First-principles data

1. ZrTiSe2Te2, Sc substituting for Zr in a sheet, 1 in 12: hybrid DFT (HSE06) (remark: doubtful) E_vac − EF 5.00 eV
2. Ga2PAs [Pmc21]: DSH computed width of the largest electronic gap close to EF 2.042 eV, computed energy gap between occupied and unoccupied states 2.042 eV [measured: Ga2PAs (alloy, F-43m): band gap = 2.0 eV (300 K)]
3. Y2Pt4Al3Ge [P-4m2], neutral Ge interstitial, 30-atom cell, from the pure elements: DFT (PBEsol) ΔEf 2.41 eV
4. Cd4Zn3SeTe6 [R3m], neutral tellurium antisite on the cadmium site (site 1 of 4), 42-atom cell: DFT (r2SCAN) mean radial shift ⟨Δr⟩ of the defect's first neighbours (negative if inward) 0.168 Å, largest displacement of a host atom 0.393 Å